Simulation summary

Compound, Space group, Case, Method, Remark, Result, experimental value
ZrVSiGe, Pm, -, DFT-PBEsol, -, density ρ 6.388 g/cm3; nearest-neighbor distance averaged over all atoms 2.526 angstrom; a 5.121 angstrom; b-axis length 3.730 angstrom; unit cell dimension c 6.617 angstrom; lattice parameter β (conventional cell) 92.49 deg, -
cubic Na3SbSe4, -, +1.2% equibiaxial strain in (001), DFT-HSE06, -, calculated smallest valence-to-conduction band gap at the same k-point 1.879 eV, -
Co3Pd, C2/m, spins ferromagnetic, DFT-PBEsol, -, average DOS within approximately ±0.2 eV of the Fermi level 0.985 states/eV per atom; mean Fermi speed 3.072 10⁵ m/s; spin polarisation of the electronic states near the Fermi level -71.32 %; largest single-site spin moment (m_max) 1.781 Bohr magnetons, -
Zn4SeTe3, P4mm, -, DFT (LDA), -, hole effective mass (harmonic mean over directions) 0.254 m_e; Voigt–Reuss–Hill shear modulus 15.60 GPa; Hill-averaged Young's modulus 38.68 GPa, -
PdTi2TaSi4, "Pmmm, No. 47", -, DFT (LDA), -, average DOS within approximately ±0.2 eV of the Fermi level 0.704 states/eV per atom, -
SiGe, Cm, +3.6% biaxial strain in the (001) plane, SevenNet-0 (machine-learned potential), -, mean atomic volume 22.8 Å^3/atom, -
Ag3Li3PAs, "P3m1, No. 156", under uniaxial strain of +0.5% in the [0001] direction, DFT-PBEsol, -, mean atomic volume 16.3 Å^3/atom, -
SnGeO4, Cmmm, -1.5% uniaxial strain along [001], WC, -, calculated band gap 1.07 eV, -
PbSrF4, "R-3m, No. 166", -, DFT-PBE, -, bulk modulus 66 GPa, -
wurtzite GaP, "P63mc, No. 186", -, PW91, -, mean atomic volume 21.2 Å^3/atom, GaP (F-43m): volume = 20.24 Å³/atom (diffraction)
CaF2-type CoSi2, -, under uniaxial strain of +1.5% in the [110] direction, DFT (LDA), -, calculated band gap 0.00 eV, -
SbB2P3, "P3m1, No. 156", -, DFT-PBE, -, formation energy from the elements -0.07 eV/atom, -
MoFeB2, Pmc21, -, DFT-PBEsol, -, d_max from Mo to its first coordination shell 2.329 angstrom, -
NbLi4O4, "I4/m, No. 87", under uniaxial strain of -1.5% in the [100] direction, DFT-PBEsol, -, unit cell dimension c 3.279 angstrom; density ρ 3.243 g/cm3; nearest-neighbor distance averaged over all atoms 1.921 angstrom; shortest Nb–neighbor distance in the first coordination shell 1.933 angstrom; d_max from Nb to its first coordination shell 1.935 angstrom; avg. transverse strain εT 0.531 %, -
AlGaTi2, "Cmmm, No. 65", +1.5% equibiaxial strain in (100), DFT-PBE, -, average DOS within approximately ±0.2 eV of the Fermi level 0.837 states/eV per atom; mean Fermi speed 3.238 10⁵ m/s; energy difference ΔE with respect to the unstrained lattice 4.806 meV per atom; mean in-plane normal stress in the tension-positive convention 3.128 GPa, -
AlGa2As2Sb, "P3m1, No. 156", under uniaxial strain of +1.5% in the [11-20] direction, DFT-PBEsol, without LO-TO splitting, highest optical phonon frequency at Γ 329 cm-1, -
RbCo2F6, Imma, -, PBE+U, -, formation energy from the elements -2.50 eV/atom, -
CdZnSeS, Pmm2, -1% biaxial strain in the (001) plane, GW (G0W0 from PBE), -, calculated smallest valence-to-conduction band gap at the same k-point 1.613 eV, "Cd0.5Zn0.5S0.5Se0.5 (wurtzite, P63mc): band gap = 2.45 eV (film, 300 K, optical transmission)"
AlIn2P2As, "P3m1, No. 156", -, MACE-MPA-0 (machine-learned potential), -, mean atomic volume 25.5 Å^3/atom, -
Hg4PbS5, "Imm2, No. 44", -2% equibiaxial strain in (100), DFT-PBE, -, mean atomic volume 28.1 Å^3/atom, -
alpha-Si3N4, "P31c, No. 159", +2.4% equibiaxial strain in (0001), GFN1-xTB (tight binding), -, energy difference ΔE with respect to the unstrained lattice 14.03 meV per atom; mean in-plane normal stress in the tension-positive convention 8.142 GPa, -
Hf8O13, "R-3, No. 148", -, DFT-PBE, without LO-TO splitting, highest optical phonon frequency at Γ 740 cm-1, -
ScNi5, P6/mmm, -, DFT-PBE, -, magnetic moment 0.25 μB/atom, -
LiMnO2, P-1, "-4.5% biaxial strain in the (001) plane, other dimensions held", DFT-PBE, -, hole effective mass (harmonic mean over directions) 2.037 m_e; largest single-site spin moment (m_max) 3.398 Bohr magnetons; energy difference ΔE with respect to the unstrained lattice 41.28 meV per atom; mean in-plane normal stress in the tension-positive convention -16.35 GPa, "unstrained LiMnO2 (Pmmn): ordered moment = 3.69 μB (for Mn, 11 K, neutron powder diffraction)"